First-principles data

According to DFT-PBE, trigonal Cd₂SrSb₂ (P3̄m1, #164) (+1.5% biaxial strain in the (10-10) plane) has a volume of 32 Å³/atom. As measured, unstrained Cd2SrSb2 (P-3m1) has a volume of 30.04 Å³/atom (diffraction). According to revPBE, WMoN2 (C2/m) (-1% uniaxial strain along [010]) has a computed band gap of 0.0 eV. At the HSEsol level, BaAl2HfO6 (P4/mmm) shows a computed smallest direct gap of 3.969 eV. At the DFT-PBE level, trigonal YLaO₃ (P3m1, #156) (remark: doubtful) shows a hole mass (harmonic mean over directions) of 1.175 m_e. At the DFT-PBE level, tetragonal PdCo₂Ti (P4mm, #99) shows a density of states within about 0.2 eV of the Fermi level of 1.153 states/eV per atom, a mean Fermi velocity of 2.090 10⁵ m/s, a spin polarisation near the Fermi level of -25.11 % and a largest spin moment on one atom of 1.845 μB. At the HSE06@PBE level, monoclinic Ga₃PAs₂ (Cm, #8) (+2.4% uniaxial strain along [001]) shows a computed band gap of 1.1 eV. According to DFT-PBEsol, tetragonal Sn₅Se₄Te (I4̄m2, #119) (on the lattice of Pb5Se4Te) has a mean distance to the nearest neighbour of 2.953 Å and a mean distance from the Sn site to its 4 nearest neighbours of 2.974 Å. According to MACE-MPA-0 (machine-learned potential), rhombohedral In₈P₇As (R3, #146) has a bulk modulus of 55 GPa. At the DFT (LDA) level, orthorhombic SnIn₂Ag₄Sb (Pmm2, #25) (at 6 GPa) shows a density of states within about 0.2 eV of the Fermi level of 0.380 states/eV per atom. At the SevenNet-l3i5 (machine-learned potential) level, cubic PtMg (P2₁3, #198) (-1.5% biaxial strain in the (001) plane) shows a volume of 16 Å³/atom. At the rev-vdW-DF2 level, Sc4GeAlC2 (P-6m2) shows a density of states within about 0.2 eV of the Fermi level of 0.409 states/eV per atom. At the HSE06@PBE level, hexagonal GaS (P6₃mc, #186) (on the lattice of GaSe) shows a computed smallest direct gap of 1.617 eV. When unstrained GaS (phase not stated) is measured, the smallest direct gap is 3.05 eV (single crystal, 77 K). At the PET-OMAD-S (machine-learned potential) level, SrCu2Sb2 (P4/nmm) (-1% biaxial strain in the (001) plane) shows a volume of 21 Å³/atom. According to Buckingham (force field), TiO2(B) (C2/m) (+0.8% biaxial strain in the (001) plane) has an energy relative to the unstrained cell of 1.779 meV/atom and a mean in-plane stress, positive in tension of 2.938 GPa. At the B3LYP level, rhombohedral GaAlN₂ (R3̄m, #166) shows a computed band gap of 4.0 eV. According to RPBE+D3, trigonal GaLuO₃ (P3m1, #156) (-2.4% biaxial strain in the (0001) plane) has an energy relative to the unstrained cell of 14.00 meV/atom and a mean in-plane stress, positive in tension of -7.319 GPa.